Computed values

- RbNaLi2S2 (P4mm, no. 99): HSE06 hybrid DFT average electron effective mass 0.36 m₀
- InGeBi (Cm, no. 8): DFT (PBEsol) (remark: without LO-TO splitting) highest Γ-point phonon frequency 105 cm^-1
- Ga3BP4 (R3m): DFT (PBEsol) lowest zone-centre optic mode frequency (negative when imaginary) 67.87 cm^-1
- AgBTe2 (C2/m, no. 12): rev-vdW-DF2 DOS within ~0.2 eV of EF 0.295 states/eV per atom
- Sr2Bi2O2Te3 (C2/m): r2SCAN meta-GGA (remark: doubtful) average electron effective mass 0.34 m₀
- phosphonium bromide (PH4Br) (P4/nmm, no. 129): rVV10 mean atomic volume 13.0 Å3/atom
- Pb5S2Se2Te (R3m, no. 160), +1% uniaxial strain along [0001]: AM05 E(ε) − E(0) 0.423 meV/atom, uniaxial stress (+ tensile, − compressive) 0.490 GPa
- Y2Cl2I3Br (P1, no. 1): r²SCAN+D3(BJ) lowest zone-centre optic mode frequency (negative when imaginary) 36.05 cm^-1
- FrCsAgGaF6 (F-43m, no. 216): DFT (PBEsol) average high-frequency dielectric constant 2.804, long-wavelength index of refraction (isotropic average) 1.675, Δn (ne − no) 0.000
- Ag5Al (P4/mmm): HSE06 hybrid DFT lowest zone-centre optic mode frequency (negative when imaginary) 56.84 cm^-1
- Ti2Cu2C (R-3m, no. 166): DFT (PBEsol) DOS within ~0.2 eV of EF 0.556 states/eV per atom, G_VRH 53.39 GPa, E_VRH 142.6 GPa, elastic constant C11 229.2 GPa, elastic constant C12 74.29 GPa, elastic constant C13 123.1 GPa
- RbCrF6 (R-3): r2SCAN meta-GGA (remark: without LO-TO splitting) highest Γ-point phonon frequency 661 cm^-1
- Al3P2As (C222, no. 21), at 4.5 GPa: r2SCAN meta-GGA calculated band gap 1.59 eV
- ordered Al0.5Ga0.5N (R3m, no. 160): DFT (PBEsol) lowest zone-centre optic mode frequency (negative when imaginary) 112.9 cm^-1, average high-frequency dielectric constant 5.225, long-wavelength index of refraction (isotropic average) 2.286, Δn (ne − no) -0.008 [measured: Al0.5Ga0.5N (alloy, P63mc): electronic permittivity = 4.4 (film, in the basal plane, infrared ellipsometry)]
- HfSe2Br2 (C2/m, no. 12): r²SCAN+D3(BJ) mean atomic volume 27.2 Å3/atom
- NbIrPb (F-43m): PET-MAD-S 1.6 (machine-learned potential) lowest zone-centre optic mode frequency (negative when imaginary) 159.2 cm^-1
- RbCsAu4P2 (I-4m2, no. 119): DFT (PBEsol) (remark: doubtful) average high-frequency dielectric constant 10.45, long-wavelength index of refraction (isotropic average) 3.233
- LaZnHfAs3 (P21/m, no. 11): DFT (PBEsol) mean atomic volume 22.0 Å3/atom
- Si4GeSn3 (Pmm2): r2SCAN meta-GGA lowest zone-centre optic mode frequency (negative when imaginary) 68.89 cm^-1
- CrMo3Ru2 (R-3m, no. 166), -2.4% biaxial strain in the (11-20) plane: r2SCAN meta-GGA length of lattice vector c 11.65 angstrom, density ρ 10.54 g/cm³, mean distance to the closest neighbouring atom 2.544 angstrom, minimum first-shell coordination distance d_min of Cr 2.406 angstrom, longest Cr bond length in the first coordination shell 2.436 angstrom, strain perpendicular to the (11-20) plane 2.204 %
- CaAg2 (Imma), +1.5% biaxial strain in the (010) plane: r2SCAN meta-GGA DOS within ~0.2 eV of EF 0.355 states/eV per atom, E(ε) − E(0) 3.854 meV/atom, mean biaxial stress (tension positive) 1.684 GPa
- Al2Ga2PAs2Sb (P1, no. 1): HSE06 hybrid DFT maximum phonon frequency at Γ (simulation cell) 404.4 cm^-1, energy relative to the composition-weighted average of Ga4PAs2Sb and Al4PAs2Sb in their I-4 forms 2.995 meV/atom
- Mg6ZnGa (Pm-3): PET-OMAD-S (machine-learned potential) polycrystalline P-wave velocity 5.050 km/s, polycrystalline shear wave velocity 2.964 km/s, θD from elastic constants 360.3 K
- NbCuB (P-62m, no. 189): MACE-MPA-0 (machine-learned potential) enthalpy of formation -0.23 eV/atom